Compound	Space group	Case	lab value	Method	Result
intermetallic La2RhIrAl4	Amm2	193Ir Mössbauer resonance	-	r²SCAN	δ(Ir) relative to metallic Ir 1.19 mm/s
intermetallic ZrAuGa	P-6m2	-	-	r²SCAN	shear modulus G 70.1 GPa; Young's modulus of elasticity 180 GPa; Poisson's ratio 0.28; density 10.7 g/cm³; B 136 GPa; universal anisotropy factor A_U 0.17
V3W3Si2 (vanadium tungsten silicide)	R32	-	-	r²SCAN	color coordinate L* 81; colour parameter a* 0.00; CIELAB b* 1; C*_ab 1
K4PdP2S8	P-1	-	-	r²SCAN+rVV10	elastic tensor component C24 -1.4 GPa; elastic tensor component C25 1.4 GPa; elastic tensor component C26 -1.4 GPa; elastic tensor component C34 -6.0 GPa; elastic tensor component C35 4.4 GPa; elastic tensor component C36 1.4 GPa
V4Pd	Fmmm	-	-	r²SCAN	elastic tensor component C44 25.0 GPa; elastic tensor component C55 53.2 GPa; elastic tensor component C66 78.5 GPa
Ta3Ga7	C2/m	-	-	r²SCAN	N(E_F) 0.31 per eV per atom
tephroite (Mn2SiO4)	-	-	shear modulus 54 GPa (olivine, single crystal, 298 K, isotropic average), Poisson's ratio 0.314 (olivine, single crystal, 298 K, Hill average of single-crystal constants, resonance), density 4.1 g/cm³ (tephroite), bulk modulus 128 GPa (298 K, isothermal)	r²SCAN+U	shear modulus G 53.0 GPa; Young's modulus of elasticity 140 GPa; Poisson's ratio 0.32; density 4.12 g/cm³; B 127 GPa; universal anisotropy factor A_U 0.22
Co5Zn2SiB2	P4/mbm	-	-	r²SCAN	maximum ρλ over the transport axes 35.9 ×10⁻¹⁶ Ω m²
C4H4CuN2O4Re	P21/c	-	-	r²SCAN+rVV10	valence band DOS mass 7.6 m₀; valence-band effective DOS at 300 K 5.2e+20 cm⁻³; VB1–VB2 splitting 0.00 eV
K2Cd3Br8 (potassium cadmium bromide)	C2/m	-	-	r²SCAN+rVV10	conduction-band effective mass along b 0.35 m₀; electron effective mass at 8° from the c axis 0.40 m₀; conduction-band effective mass 8° off the bc-plane normal 0.42 m₀
NbW3	P4/mmm	-	-	r²SCAN	cell volume per atom 16.3 Å^3/atom
intermetallic Sc6Ag5Sn	Immm	-	-	r²SCAN	color coordinate L* 69; colour parameter a* 4; CIELAB b* 0.00; C*_ab 4
BaPtS3 (barium platinum sulfide)	P63/mmc	-	-	HSE	theoretical minimum direct band gap 1.89 eV; theoretical band gap including spin-orbit coupling 1.60 eV; theoretical SOC-corrected minimum direct gap 1.78 eV
Tl3Mn2CrS6 (thallium manganese chromium sulfide)	C2/m	-	-	r²SCAN	theoretical band gap including spin-orbit coupling 0.00 eV
NbOTe4Cl4	P-1	-	-	r²SCAN+rVV10	electron effective mass at 3° from the a axis 0.26 m₀; m_e* at 10° from b 1.6 m₀; effective electron mass at 7° to the ab-plane normal 14 m₀
intermetallic Ba5Sr4In4	Cm	-	-	r²SCAN	theoretical energy gap 0.00 eV
ScVO4 (scandium vanadium oxide)	P21/c	-	ScVO4 (I41/amd): volume 11.79 Å³/atom (296 K, diffraction)	r²SCAN	cell volume per atom 10.8 Å^3/atom
intermetallic Zr3NiRh2Zn3	P-62m	-	-	r²SCAN	N(E_F) 0.66 per eV per atom
Li5NBr2	Immm	-	-	r²SCAN	elastic tensor component C44 14.5 GPa; elastic tensor component C55 11.3 GPa; elastic tensor component C66 24.6 GPa
intermetallic Sc6Ru5In	Immm	-	-	r²SCAN	volume-normalised absorption cross-section of a small spherical particle in water over 400–700 nm 15 μm²/μm³; volume-normalised absorption cross-section of a small spherical particle in water over 700–1350 nm 6.4 μm²/μm³
C5H4N4O	C2/c	-	-	r²SCAN+rVV10	NN H–O separation 1.05 Å; NN C–H separation 1.08 Å; shortest N–N bond length 1.31 Å; NN C–N separation 1.33 Å
L21 LaCu2In	-	-	volume 20.14 Å³/atom (diffraction)	r²SCAN	cell volume per atom 20.1 Å^3/atom
intermetallic MgPd6Cu5	Immm	-	-	r²SCAN	4d-projected local density of states at the Fermi level per eV per palladium atom 0.16; 3d-projected local density of states at the Fermi level per eV per copper atom 0.16
SrHfCl6	R-3	-	-	r²SCAN+rVV10	density of states effective mass for electrons 5.6 m₀; CB effective density of states at 300 K 3.3e+20 cm⁻³; gap to the next-higher conduction band 0.02 eV; hole effective mass 7.1 m₀; valence band DOS mass 21 m₀; valence-band effective DOS at 300 K 2.4e+21 cm⁻³